Simulation summary

| Formula | Symmetry | System | Method | Remark | Result | measured |
|---|---|---|---|---|---|---|
| monoclinic Li2Tl2SiO4 | C2 | - | r2SCAN | - | ρ 6.12 g/cm3; E_coh 4.55 eV atom⁻¹ | - |
| tetragonal SrNi2Ge2 | I4/mmm | - | r2SCAN | - | hyperbolic bandwidth 0.00 eV; C* 5; CIE 1976 lightness (L*) 71; a* (+ red, − green) -4; color coordinate b* -4; lowest plasma energy Ep over electric-field directions 4.67 eV | - |
| h-magnesium oxide | - | - | a calculation of effective masses (r²SCAN on HSE06's structure, without spin-orbit coupling) | - | mean hole effective mass mh* 1.07 m₀; DOS effective mass of electrons mde 0.38 m₀; lightest principal electron mass 0.37 m₀; heaviest principal electron mass 0.42 m₀; vertical energy gap from the conduction band edge to the next band up 5.00 eV; DOS effective mass md* for holes 1.29 m₀ | - |
| orthorhombic Na3H(OH)2 | Imm2 | - | PBEsol | - | magnetic moment 0.00 Bohr magnetons per atom | - |
| orthorhombic AgAlI4 | Cmcm | - | r2SCAN | - | electronic part of the relative permittivity (εel) 4.47 | - |
| triclinic MoTe4Br | P-1 | - | rev-vdW-DF2 | - | magnetic moment 0.00 Bohr magnetons per atom | - |
| tetragonal CaPd3P | P4/nmm | - | r2SCAN | - | ρ 7.36 g/cm3; ΔE vs. competing phases -15 meV atom⁻¹; E_coh 4.41 eV atom⁻¹; density of states at the Fermi level 0.44 per eV per atom | - |
| rhombohedral SrCu2Ga | R-3m | - | r2SCAN | - | lowest plasma energy Ep over electric-field directions 2.47 eV; flat-surface solar absorptance 33 %; localized surface plasmon resonance quality factor −ε1/ε2 at 633 nm 1.46; 633 nm reflectivity 72 %; luminous transmittance T_lum at a film thickness of 10 nm 53 % | - |
| tetragonal CaAu2 | I4/mmm | wavelength: 633, thickness: 10 | PBE, from the optical spectrum | - | free-carrier plasma frequency ωp 4.78 eV | - |
| hexagonal ZrTaNi6 | P-6m2 | - | phonons alone in r²SCAN, at 300 K | - | r2SCAN electron mean free path at 300 K 11.6 nm | - |
| SrS4O13 | P1 | - | r2SCAN | - | mean atomic volume 16.2 Å³/atom | - |
| triclinic Sb3AsO2S4 | P-1 | - | r²SCAN+D4 | - | computed smallest direct band-gap energy Eg,dir 1.35 eV | - |
| chalcopyrite copper iron sulfide | - | - | r²SCAN+rVV10 | - | DOS effective mass of electrons mde 1.81 m₀; lightest principal electron mass 1.27 m₀; heaviest principal electron mass 1.78 m₀; vertical energy gap from the conduction band edge to the next band up 0.28 eV; DOS effective mass md* for holes 1.85 m₀; hole effective mass in the lightest direction 0.79 m₀ | - |
| Mg2Si | Fm-3m | - | HSE06 | without LO-TO splitting | highest-frequency Γ mode without LO–TO splitting 282 cm⁻¹ | highest zone-centre phonon 266.9 cm⁻¹ (300 K, infrared-active TO mode) |
| InSbO3 | R3m | - | HSE06 | - | computed energy band gap 4.19 eV | - |
| ErTaO4 | P2/c | - | HSE06 | 4f levels left out | computed energy band gap 5.72 eV | - |
| rhombohedral Ba2Cu2Ga | R-3m | - | r2SCAN | - | mean atomic volume 31.1 Å³/atom | - |
| rhombohedral Ra3Au | R-3c | - | r2SCAN | - | ΔHf -0.40 eV atom⁻¹ | - |
| tetragonal TlBa2Ta3O10 | P4/mmm | - | r2SCAN | - | ΔHf -3.02 eV atom⁻¹ | - |
| rhombohedral antimony(III) oxyfluoride | R3 | - | r²SCAN+D4 | - | ΔHf -1.85 eV atom⁻¹ | - |
| tetragonal BaMnAsF | P4/nmm | - | r²SCAN+rVV10 | - | ρ 5.54 g/cm3; ΔE vs. competing phases -38 meV atom⁻¹; E_coh 4.65 eV atom⁻¹ | - |
| HgSbF4 | P1 | - | r2SCAN | - | mean atomic volume 19.4 Å³/atom | - |
| LiSH | Cc | - | r2SCAN | - | ΔHf -0.87 eV atom⁻¹ | LiSH (phase not stated): formation enthalpy -254.4 kJ/mol |
| alpha-palladium(II) chloride | - | - | r²SCAN+rVV10 | - | ρ 4.37 g/cm3; ΔE vs. competing phases 36 meV atom⁻¹; E_coh 3.03 eV atom⁻¹ | density 4 g/cm³ (rhombic); PdCl2 (phase not stated): cohesive energy 2.83 eV per atom (heats of formation) |
| monoclinic Na9H4F5 | P2/m | - | the Bethe-Salpeter equation (on r²SCAN's bands) | - | BSE-calculated electron–hole binding energy of the lowest-lying spin-singlet exciton 1.255 eV; energy offset ΔE of the lowest optically bright exciton from the lowest singlet state 187 meV; E(first non-dark singlet) − E(S1) 187 meV; total oscillator strength of the first bright excitonic transition 5.67 per nm³; oscillator strength f of the lowest-energy bright exciton, maximized over light polarization 17.0 per nm³; ΔEST 488.7 meV | - |
| zinc-blende silver iodide | - | - | r2SCAN | - | ρ 5.48 g/cm3; ΔE vs. competing phases -81 meV atom⁻¹; E_coh 2.37 eV atom⁻¹ | density 5.67 g/cm³ (miersite, calculated from X-ray cell); AgI (phase not stated): cohesive energy 109 kcal/mol |
| rhombohedral LaTiNbO6 | R3 | - | r2SCAN | - | ΔHf -3.28 eV atom⁻¹ | - |
| orthorhombic Ga5As2PS3 | Pmm2 | - | r2SCAN | without LO-TO splitting | highest-frequency Γ mode without LO–TO splitting 415 cm⁻¹ | - |
| LiSrF3 | Pm-3m | - | r²SCAN+rVV10 | - | ΔHf -3.82 eV atom⁻¹ | - |
| orthorhombic Tl2AsF5 | Fmm2 | - | r²SCAN+rVV10 | - | magnetic moment 0.00 Bohr magnetons per atom | - |
| tetragonal gold(I) chloride | P42/ncm | - | r²SCAN+rVV10 | - | ρ 7.96 g/cm3; ΔE vs. competing phases 18 meV atom⁻¹; E_coh 2.86 eV atom⁻¹ | AuCl (I41/amd): density 7.57 g/cm³, cohesive energy 129.2 kcal/mol (298 K) |
| hexagonal HoTaB4 | P6/mmm | - | r2SCAN | - | ρ 10.54 g/cm3; ΔE vs. competing phases -78 meV atom⁻¹; density of states at the Fermi level 0.13 per eV per atom | - |